First-principles data

Q: What does hybrid DFT (HSE06) give for a Sb-for-Hg substitution (Sb_{Hg}) in HgCN2 (space group #14) (1 out of 8)?
A: The calculated largest eigenvalue gap in the neighborhood of the Fermi level is 1.755 eV and the calculated occupied-unoccupied gap is 0.000 eV.

Q: What does r2SCAN+D3(BJ)-ATM give for an As-for-Sn substitution (As_{Sn}) in SnSrO3 (space group #74) (1 out of 6)?
A: The calculated largest eigenvalue gap in the neighborhood of the Fermi level is 1.635 eV and the calculated occupied-unoccupied gap is 0.000 eV.
In the lab, undoped SnSrO3 (Pnma) shows an optical gap of 4.1 eV (roughly, an indirect gap, at an unstated temperature).

Q: What does r2SCAN+rVV10 give for KGaPH (space group P3m1)?
A: The calculated largest eigenvalue gap in the neighborhood of the Fermi level is 2.353 eV and the calculated occupied-unoccupied gap is 2.353 eV.

Q: What does PBE0 give for a neutral vacant Sb site (Va_{Sb}) in NiBa3Sb2O9 (space group #164) (30-site supercell) (remark: doubtful: the moment doesn't fit the electron count, so bands are partly filled on this k-mesh)?
A: The calculated largest eigenvalue gap in the neighborhood of the Fermi level is 1.077 eV, the calculated occupied-unoccupied gap is 0.000 eV, the total magnetic moment per cell is 4.556 μB and the maximum local spin moment is 1.706 μB.